Simulation summary

Compound; Symmetry; System; Theory; Remark; Result; lab value
Gd₂Ag₅Al₅; Pmmm; -; PBE+U; -; "lattice parameter a 4.444 Å; b lattice parameter 5.465 Å; unit cell dimension c 9.605 Å"; -
baddeleyite-type hafnium oxide; -; -0.5% biaxial strain in the (100) plane; PBEsol; -; "E(ε) − E(0) 0.692 meV per atom; mean in-plane stress σ_∥ (positive = tensile) -2.007 GPa"; -
TaMoS₃Se; P3m1; +2% uniaxial strain along [1-100]; rev-vdW-DF2; -; mean ε_trans -0.402 %; -
InAl₂BP₄; P3m1; -; optB88-vdW; without LO-TO splitting; highest Γ-point phonon frequency 664 cm⁻¹; -
HfZrGe2O8; I-4m2; -; PBEsol; -; "hole effective mass m_h* harmonically averaged over directions 2.330 m₀; Hill shear modulus 87.00 GPa; VRH Young's modulus 229.2 GPa; c11 364.6 GPa; c12 80.13 GPa"; -
AgCu3Co2Sn2; Amm2; -; PBE; -; magnetic moment per atom 0.22 μB per atom; -
GeS; -; sheet, -0.5% biaxial strain in its plane; PBE; -; min. optical phonon freq. at Γ (imag. as negative) 85.22 cm⁻¹; -
BiSbTe₃; Immm; -; r2SCAN; -; electronic DOS in a window of about ±0.2 eV centered on the Fermi energy 0.628 states/eV per atom; -
Ta5TiC6; C2/m; +3% biaxial strain in the (001) plane; PET-MAD-S 1.6 (machine-learned potential); -; "E(ε) − E(0) 24.03 meV per atom; mean in-plane stress σ_∥ (positive = tensile) 11.81 GPa"; -
GaAl₂As₃; Cc; -; PBEsol; -; E_form -0.39 eV per atom; -
CoCu; Pm-3m; -; WC; -; "electronic DOS in a window of about ±0.2 eV centered on the Fermi energy 0.849 states/eV per atom; average band velocity magnitude at E_F 3.202 10⁵ m/s; DOS spin polarization near E_F -68.73 %; largest on-site spin moment 1.440 Bohr magnetons; ΔE (vs. P-6m2 phase) 122.6 meV per atom"; -
La₂Pd₃IrPb₄; P4mm; -; AM05; -; computed E_g 0.00 eV; -
RuCo; P3m1; -2% biaxial strain in the (0001) plane; PBEsol; -; "lattice parameter a 2.562 Å; unit cell dimension c 16.34 Å; ρ_calc 11.44 g cm⁻³; mean nearest-neighbour (NN) spacing 2.497 Å; d_min(Co–first shell) 2.424 Å; longest Co–X distance (X = first-shell neighbor) 2.562 Å"; -
MnZnO₂; P-6m2; -; PBEsol; not the ground state; "electronic DOS in a window of about ±0.2 eV centered on the Fermi energy 0.164 states/eV per atom; average band velocity magnitude at E_F 3.325 10⁵ m/s; DOS spin polarization near E_F 80.62 %; largest on-site spin moment 4.372 Bohr magnetons"; -
Mn₃AlC; Pm-3m; no spin; LDA (VWN); doubtful: it includes the strain energy of another functional's geometry; total energy relative to the ferromagnetically initialized calculation 68.19 meV per Mn atom; -
Fe7Pd; Im-3m; -; LDA; -; magnetic moment per atom 2.03 μB per atom; -
Ag2H2OS; Pm; -; PBEsol; -; "ρ_calc 5.320 g cm⁻³; mean nearest-neighbour (NN) spacing 1.544 Å; lattice parameter a 4.182 Å; b lattice parameter 4.160 Å; unit cell dimension c 4.809 Å; lattice parameter β (conventional cell) 97.47 degrees"; -
Co₆PtNi; P-6m2; -; SevenNet-l3i5 (machine-learned potential); without LO-TO splitting; highest Γ-point phonon frequency 277 cm⁻¹; -
Ti2TaNbRu4; P4/mmm; -1% uniaxial strain along [110]; r²SCAN+rVV10; doubtful; electronic DOS in a window of about ±0.2 eV centered on the Fermi energy 0.764 states/eV per atom; -
lanthanum lutetium oxide; P3m1; -; MACE-MPA-0 (machine-learned potential); -; volume per atom 14.7 Å3/atom; -
Al₄AsP₃; P-43m; -; PET-MAD-S 1.6 (machine-learned potential); -; volume per atom 21.1 Å3/atom; -
MgSr₂TeO₆; P4/mmm; -; SevenNet-0 (machine-learned potential); -; E_form -2.14 eV per atom; -
Bi2O2Se; I4/mmm; +3.6% biaxial strain in the (110) plane; HSE06@PBE; -; computed E_g 1.06 eV; -
Mg₆SeTe₅; Cmmm; -; r2SCAN; -; volume per atom 25.4 Å3/atom; -
NbVC2; R-3m; -; PBE; -; "ρ_calc 6.849 g cm⁻³; mean nearest-neighbour (NN) spacing 2.148 Å; lattice parameter a 3.076 Å; unit cell dimension c 14.90 Å; average distance from the Nb site to its 6 nearest neighbors 2.206 Å"; -
CaPbPt₃O₈; R3m; -; MACE-MPA-0 (machine-learned potential); -; "Hill shear modulus 28.92 GPa; VRH Young's modulus 79.58 GPa; c11 196.0 GPa; c12 112.6 GPa; c13 74.38 GPa; c33 111.4 GPa"; -
TaAl5C4Si2; P-3m1; -; LAK; -; electronic DOS in a window of about ±0.4 eV centered on the Fermi energy 0.214 states/eV per atom; -
KB2C6; Amm2; +0.5% uniaxial strain along [010]; SevenNet-0 (machine-learned potential); -; "E(ε) − E(0) 0.336 meV per atom; uniaxial stress σ (positive in tension) 1.538 GPa"; -
Ge₇Si₃; R3m; -3% uniaxial strain along [11-20], other dimensions held; GFN1-xTB (tight binding); -; computed E_g 0.00 eV; -
YAH (yttrium orthoaluminate); -; +1.5% biaxial strain in the (11-20) plane; PBE; -; volume per atom 12.2 Å3/atom; unstrained YAlO3 (P63/mmc): volume = 12.34 Å³/atom (diffraction)
titanium orthosilicate; F-43m; -; PBE; -; E_form -2.93 eV per atom; -
Zn₂C; Fm-3m; -; MACE-MPA-0 (machine-learned potential); -; min. optical phonon freq. at Γ (imag. as negative) 133.7 cm⁻¹; -